Task: estimate the r2SCAN+rVV10 result for wurtzite-structure AlN with 16.7% of its cation sites occupied by Y ((0001) film, biaxial strain ε = -2%, one quasi-random cation arrangement in an Al$_{40}$Y$_{8}$N$_{48}$ cell) (remark: not checked against measurements).
Answer: cell parameter a 3.159 Å and cell length c 5.156 Å

Task: estimate the r2SCAN result for rock-salt GaN co-doped with 16.7 at.% Mg and 16.7 at.% Hf (cation basis) (no applied stress, one SQS realization with cell contents Ga$_{32}$Mg$_{8}$Hf$_{8}$N$_{48}$) (remark: not checked against measurements).
Answer: cell parameter a 4.312 Å

Task: estimate the HSE06 result for vacancy-compensated Co-doped Pca2₁ Hf$_{0.5}$Zr$_{0.5}$O$_{2}$, Co on 6.25% of cation sites and vacancies on 3.12% of O sites (no applied stress, one SQS realization with cell contents Hf$_{15}$Zr$_{15}$Co$_{2}$O$_{62}$) (remark: not checked against measurements).
Answer: cell parameter a 5.232 Å, lattice constant b 5.050 Å and cell length c 5.086 Å

Experiment gives La3Al (P63/mmc) a = 7.25 Å (polycrystal, X-ray diffraction).
Q: What does r2SCAN give for Ni3Sn-type La$_{3}$Al (P6$_{3}$/mmc)?
A: The unit-cell edge length a is 7.249 Å and the cell length c is 5.444 Å.